{"formula": "TiAl", "sg": "C2/m", "case": "(010) surface, 13.2 Å film", "xc": "GGA-PBE", "work function [eV]": 3.46}
{"formula": "Ta3SiGe5", "sg": "C2", "xc": "MACE-MPA-0 (machine-learned potential)", "enthalpy of formation [eV atom⁻¹]": -0.26}
{"formula": "Ti-W-Ta-Al compound TiWTa4Al18", "sg": "Cmmm", "xc": "rev-vdW-DF2", "remark": "doubtful: it includes the strain energy of another functional's geometry", "enthalpy of formation [eV atom⁻¹]": -0.31}
{"formula": "WGeSi", "sg": "Cmmm", "xc": "r²SCAN", "D(E) averaged from about 0.2 eV below to about 0.2 eV above E_F [states/eV per atom]": 0.123}
{"formula": "(010) BiSeI surface", "sg": "Pnma", "case": "slab thickness = 8.4 Å", "xc": "r²SCAN", "remark": "doubtful: it includes the strain energy of another functional's geometry", "specific surface energy [J/m²]": 0.25}
{"formula": "ordered WS1.5Se0.5", "sg": "Pm", "case": "2D sheet, number of layers: 2", "xc": "HSE06@PBE", "remark": "doubtful", "E_vac − E_VBM [eV]": 5.04}
{"formula": "LaNi2Ge2", "sg": "I4/mmm", "case": "(100) surface, 8.3 Å film", "xc": "r²SCAN", "remark": "doubtful", "D(E) averaged from about 0.2 eV below to about 0.2 eV above E_F [states/eV per atom]": 0.618}
{"formula": "WSiC2", "sg": "P3m1", "case": "Ga dopant on a Si site (site 2 of 3), substitution level 1/12", "xc": "r²SCAN", "D(E) averaged from about 0.4 eV below to about 0.4 eV above E_F [states/eV per atom]": 0.319}
{"formula": "Ni-Al compound Ni3Al4", "sg": "C2/m", "case": "(001) surface, slab thickness = 4.5 Å", "xc": "GGA-PBEsol", "average nearest-neighbor distance [Å]": 2.379, "slab thickness between the outermost nuclei [Å]": 2.861, "shortest interatomic distance d_min [Å]": 2.370}
{"formula": "TaWS3Se", "sg": "P3m1", "case": "As dopant on a Se site, substitution level 1/4", "xc": "r2SCAN+rVV10", "remark": "doubtful: it includes the strain energy of another functional's geometry", "substitutional energy [eV]": 1.65}
{"formula": "indium arsenide (InAs)", "sg": "Pa-3", "case": "(001) surface, slab thickness = 7.4 Å", "xc": "r²SCAN", "remark": "doubtful: the cells may differ in a second way, such as a distortion that only some of them made, so their differences needn't come from the stated change", "average nearest-neighbor distance [Å]": 2.618, "slab thickness between the outermost nuclei [Å]": 6.783, "shortest interatomic distance d_min [Å]": 2.605}
{"formula": "orthorhombic tridymite (SiO2)", "sg": "C222_1", "xc": "BKS (force field)", "cell volume per atom [Å^3/atom]": 14.8, "measured": "volume = 15.08 Å³/atom (diffraction)"}
{"formula": "gallium scandium aluminum oxide (Ga2ScAlO6)", "sg": "P1", "xc": "HSE", "theoretical band-gap energy [eV]": 4.89}
{"formula": "TiSnS3Te", "sg": "P3m1", "case": "neutral Ti vacancy, supercell of 24 atoms", "xc": "LDA", "D(E) averaged from about 0.4 eV below to about 0.4 eV above E_F [states/eV per atom]": 0.199}
{"formula": "silver chloride (AgCl)", "sg": "P6_3mc", "case": "(10-10) surface, slab thickness = 14.6 Å", "xc": "GGA-PBEsol", "average nearest-neighbor distance [Å]": 2.493, "slab thickness between the outermost nuclei [Å]": 11.84, "shortest interatomic distance d_min [Å]": 2.449}
{"formula": "SrHfPt2Bi2", "sg": "R3m", "xc": "GGA-PBEsol", "lattice parameter along the a axis [Å]": 4.651, "lattice constant c [Å]": 24.21, "ρ [g/cc]": 11.80, "average nearest-neighbor distance [Å]": 2.770, "average distance d_avg from Sr to the 10 nearest atoms [Å]": 3.292}
{"formula": "ordered W0.5Mo0.5O3", "sg": "Pm", "case": "Ta dopant on a W site, substitution level 1/4", "xc": "optB88-vdW", "net spin magnetic moment per cell [μ_B]": 1, "largest on-site spin moment [μ_B]": 0.585}
{"formula": "Mo3CP2", "sg": "R32", "xc": "GGA-PBEsol", "D(E) averaged from about 0.2 eV below to about 0.2 eV above E_F [states/eV per atom]": 0.452}
{"formula": "barium phosphide (Ba2P)", "sg": "R-3m", "case": "(10-11) surface, slab thickness = 3.9 Å", "xc": "GGA-PBEsol", "work function [eV]": 2.47}
{"formula": "LaSbTe", "sg": "P4/nmm", "case": "(100) surface, 4.4 Å film", "xc": "GGA-PBE", "electron affinity χ [eV]": 4.72}
{"formula": "LaB6", "sg": "Pm-3m", "case": "(111) surface, 11.9 Å film", "xc": "LDA", "D(E) averaged from about 0.2 eV below to about 0.2 eV above E_F [states/eV per atom]": 0.125}
{"formula": "ordered Si0.5Ge0.5", "sg": "Pm", "xc": "GGA-PBE", "lattice parameter along the a axis [Å]": 6.867, "b [Å]": 3.973, "lattice constant c [Å]": 6.867}
{"formula": "Ge3C", "sg": "R3m", "case": "neutral Ge-on-C antisite, supercell of 28 atoms", "xc": "GGA-PBE", "average outward relaxation of the first-neighbor shell around the defect [Å]": 0.322, "largest displacement magnitude among host-lattice atoms [Å]": 0.374}
{"formula": "iridium palladium nickel silicide (IrPd2NiSi2)", "sg": "P3m1", "case": "(11-20) surface, slab thickness = 4.0 Å", "xc": "r²SCAN", "D(E) averaged from about 0.2 eV below to about 0.2 eV above E_F [states/eV per atom]": 0.664}